Simulation summary

PBEsol run on tetragonal zirconium(IV) silicate (ZrSiO4) [P-421m] finished: E_form = -3.0 eV per atom; vs observed: ZrSiO4 (phase not stated): formation enthalpy -3.517 eV/atom (298 K)
r2SCAN run on NaCl-type barium monoselenide finished: calculated density = 4.896 g/cm3, mean distance to the closest neighbouring atom = 3.323 Å, unit-cell parameter a = 6.645 Å, ⟨dNN⟩ (Ba site, 6-fold coordination) = 3.323 Å; vs observed: density 5.02 g/cm³ (B1), a = 6.6 Å
PBE run on Pb [Fd-3m], at 1.5 GPa finished: compression modulus = 32 GPa; vs observed: Pb (phase not stated) at ambient pressure: bulk modulus 41.7 GPa (293 K, cubic, from single-crystal elastic constants)
PBE run on wurtzite GaN [P63mc], +4.5% biaxial strain in the (0001) plane finished: perpendicular strain ε⊥ along the (0001) normal = -1.924 %
r2SCAN run on NbTi3O8 [P2/m], +1% biaxial strain in the (010) plane finished: unit-cell parameter a = 4.712 Å, unit-cell edge length b = 2.955 Å, cell length c = 9.430 Å, calculated density = 4.610 g/cm3, mean distance to the closest neighbouring atom = 1.976 Å, distance from oxygen to the closest atom in its first coordination shell = 1.939 Å
optB88-vdW run on monoclinic Ge2Bi2Te5 [Cm], +2% isotropic strain within the (010) plane finished: E(ε) − E(0) = 4.755 meV/atom, mean in-plane stress (negative in compression) = 1.032 GPa
GW (G0W0 from PBEsol) run on zinc monoselenide (ZnSe), -4.5% isotropic strain within the (001) plane finished: calculated Eg^dir = 2.061 eV; vs observed: unstrained ZnSe (F-43m): band gap 2.58 eV (298 K)
HSE06@PBE run on monoclinic Al3Ga2InN6 [Cm] finished: calculated Eg^dir = 3.064 eV
PBEsol run on alpha-cristobalite silicon(IV) oxide, (100) biaxial strain, ε∥ = +2%, ε⊥ = 0 finished: E(ε) − E(0) = 0.802 meV/atom, mean in-plane stress (negative in compression) = 0.737 GPa
LDA run on cassiterite (tin(IV) oxide), +3% [001] uniaxial strain, lateral dimensions fixed finished: hole conductivity effective mass (directional harmonic mean) = 1.409 m_0, E(ε) − E(0) = 12.98 meV/atom, uniaxial stress (tension positive) = 10.96 GPa
PBE run on α-iron(II) sulphate, AFM stacking of FM (110) layers finished: net magnetization = 0.0 μ_B/atom
LDA run on tetragonal VTiO4 [I-4m2], +1.2% isotropic strain within the (001) plane finished: volume per atom = 11 Å^3/atom
PBE run on GeSi5 [P3m1] finished: E_form = 0.0 eV per atom
PET-MAD-S 1.6 (machine-learned potential) run on tetragonal PbCaTe2 [P4/mmm], +1.6% isotropic strain within the (001) plane finished: volume per atom = 35 Å^3/atom
PBE run on orthorhombic Zr2CN [Imma] finished: calculated Eg = 0.0 eV
r2SCAN run on rhombohedral caesium hexafluoroarsenate (CsAsF6) [R-3] finished: calculated density = 3.937 g/cm3, mean distance to the closest neighbouring atom = 1.915 Å, unit-cell parameter a = 7.708 Å, cell length c = 7.914 Å, ⟨dNN⟩ (Cs site, 12-fold coordination) = 3.198 Å; vs observed: a = 7.723 Å (single crystal, single-crystal X-ray diffraction)
r2SCAN run on L10 PtNi [P4/mmm] finished: DOS within ~0.2 eV of EF = 1.031 states/eV per atom, mean Fermi speed = 3.994 10⁵ m/s, spin polarisation in the vicinity of the Fermi level = -63.24 %, maximum local spin moment = 0.930 μ_B; vs observed: Ni0.5Pt0.5 (alloy, Fm-3m): ordered moment 0.28 μB (for Ni, magnetic diffuse neutron scattering)
PET-OMat-S (machine-learned potential) run on nordenskiöldine (CaB2SnO6), pressure: 3 GPa finished: volume per atom = 11 Å^3/atom; vs observed: CaB2SnO6 (R-3) at ambient pressure: volume 10.96 Å³/atom (diffraction)
PBEsol run on tetragonal Hf3BaO6 [P4/mmm] finished: calculated density = 9.407 g/cm3, mean distance to the closest neighbouring atom = 2.179 Å, unit-cell parameter a = 4.091 Å, cell length c = 8.110 Å, mean radius of the first coordination shell around the hafnium site = 2.409 Å
GFN1-xTB (tight binding) run on wurtzite indium monophosphide finished: volume per atom = 27 Å^3/atom; vs observed: InP (F-43m): volume 25.41 Å³/atom (diffraction)
PBE run on trigonal Cu2AgSb [P3m1], uniaxial [11-20] strain of +0.75% finished: volume per atom = 18 Å^3/atom
PBE+U run on tetragonal ordered SrHf0.5Zr0.5O3 [P4/m] finished: me* = 0.51 m_0
MACE-MPA-0 (machine-learned potential) run on CuAu-ordered Ga2AsSb [P-4m2], +1.5% uniaxial strain along [001] finished: volume per atom = 27 Å^3/atom
r2SCAN run on monoclinic PdPt2IrSi4 [Pm], (001) biaxial strain, ε∥ = +2%, ε⊥ = 0 finished: mean distance to the closest neighbouring atom = 2.424 Å, distance from palladium to the closest atom in its first coordination shell = 2.430 Å, maximum first-shell bond length around palladium = 2.974 Å